TaHfSi2 (P21/m) by r2SCAN -> average volume per atom 16 Å3/atom
cubic VZn3 (Pm-3m, #221) by LDA -> average volume per atom 13 Å3/atom; vs lab value: volume 14.24 Å³/atom (diffraction)
monoclinic Ge2InSbTe5 (Cm, #8), (100) plane strained biaxially by +4.5% by SevenNet-0 (machine-learned potential) -> average volume per atom 35 Å3/atom
18R-zinc(II) sulfide, +1% [0001] uniaxial strain by Stillinger-Weber (force field) -> average volume per atom 20 Å3/atom; vs lab value: unstrained ZnS (P63mc): volume 19.81 Å³/atom (diffraction)
cubic MgZnGa4O8 (F-43m, #216) by GFN1-xTB (tight binding) -> average volume per atom 11 Å3/atom
tetragonal ordered Hf0.8Zr0.2N (I4/mmm, #139), (001) plane strained biaxially by -1% by PBEsol -> average volume per atom 11 Å3/atom
monoclinic ordered Zr0.25Hf0.75Si (Pc, #7) by r2SCAN -> average volume per atom 17 Å3/atom
tetragonal WO3 (tungstic oxide) (P-421m, #113), (001) plane strained biaxially by -0.75% by PBE -> average volume per atom 14 Å3/atom; vs lab value: unstrained WO3 (P21/c): volume 13.24 Å³/atom (diffraction)
orthorhombic Ba2Pt5Pd5 (Cmmm, #65), (001) plane strained biaxially by -2.25% by PET-OMat-S (machine-learned potential) -> average volume per atom 19 Å3/atom
MoCo3GeSi3 (R3) by PBE -> average volume per atom 12 Å3/atom
hexagonal CaZn2 (P6/mmm, #191), (0001) plane strained biaxially by -1% by MACE-MPA-0 (machine-learned potential) -> average volume per atom 22 Å3/atom
TaAsBr (R3m), at 1 GPa by rev-vdW-DF2 -> average volume per atom 21 Å3/atom
monoclinic Cs2LiGaH4F2 (C2/m, #12), -1% [001] uniaxial strain by PBEsol -> average volume per atom 16 Å3/atom
La4TeS3O4 (Cm), -1% biaxial strain in the (100) plane by PBE -> average volume per atom 20 Å3/atom
hexagonal Zr5CuPb3 (P63/mcm, #193), (10-10) plane strained biaxially by +0.5% by EAM (force field) -> average volume per atom 26 Å3/atom
cubic MgZnAl4O8 (F-43m, #216), at a pressure of 20 GPa by CHGNet 0.3.0 (machine-learned potential) -> average volume per atom 9 Å3/atom